Computed values

Formula & Symmetry & System & measured & Method & Remark & Result \\
\hline
C10H8I2N2Ni & C2/c & - & - & rVV10 & doubtful & electron effective mass 3.17 electron masses \\
Ag$_6$SbPSe$_6$ & R3 & - & - & r2SCAN & - & formation energy -0.15 eV per atom \\
BiGaO$_2$S & P4mm & - & - & MS1 & - & volume 16.3 Å³ per atom \\
TiNb$_3$C$_2$P$_2$ & P3m1 & - & - & r2SCAN & - & lattice constant a 3.276 Å; lattice constant c 11.51 Å; density 6.405 g/cm³; mean distance to the nearest neighbour 2.294 Å \\
InGa$_3$AsSb$_3$ & P3m1 & at the lattice parameters of InGa$_3$PSb$_3$ & - & PBEsol & - & density of states within about 0.2 eV of the Fermi level 0.071 states/eV per atom \\
Co$_2$NiSiO$_4$ & Fmm2 & - & - & r2SCAN & - & magnetic moment 0.75 μB per atom \\
LaCuAuGa$_2$ & I-4m2 & - & - & r2SCAN & - & density of states within about 0.2 eV of the Fermi level 0.540 states/eV per atom \\
PdS$_2$O$_5$ & C2/c & (010) biaxial strain, ε = +1.2% & - & r2SCANh & - & calculated smallest direct gap 2.006 eV \\
Co4RhVS8 & R3m & - & - & PBEsol+DMFT & - & largest lasting moment of a d shell in the paramagnet 0.816 μB; largest instantaneous moment of a d shell 1.797 μB; mass enhancement of the quasiparticles 1.536 \\
Sr$_2$CaBr$_6$ & C2/m & - & - & r2SCAN+D3(BJ) & doubtful & hole mass (harmonic mean over directions) 2.041 m_e \\
CaNi$_2$AlGa & I-4m2 & - & - & r2SCAN & - & calculated band gap 0.00 eV \\
BeHgGe$_2$P$_4$ & Aem2 & - & - & HSE06 & - & formation energy -0.11 eV per atom \\
Al2SbP & I-42d & - & - & TPSS & - & onset of strong absorption (10 per μm) 2.430 eV; reflectance at 589 nm 32.79 %; refractive index at 589 nm 3.661; extinction coefficient at 589 nm 0.254; refractive index at 193 nm 1.114; extinction coefficient at 193 nm 2.528 \\
lutetium pyrosilicate (Lu$_2$Si$_2$O$_7$) & Fd-3m & - & Lu2Si2O7 (C2/m): optical gap = 7.15 eV (10 K, exciton peak in synchrotron VUV luminescence excitation) & HSE06 & - & calculated band gap 6.99 eV \\
PbHgSe$_2$ & Amm2 & under 4 GPa & - & LDA & - & density of states within about 0.2 eV of the Fermi level 0.312 states/eV per atom; mean Fermi velocity 4.655 10⁵ m/s \\
CaSn$_2$Te$_3$ & P-3m1 & - & - & BEEF-vdW & - & hole mass (harmonic mean over directions) 0.159 m_e; shear modulus (Hill average) 22.69 GPa; Young's modulus (Hill average) 56.26 GPa; elastic constant C11 64.01 GPa; elastic constant C12 17.13 GPa \\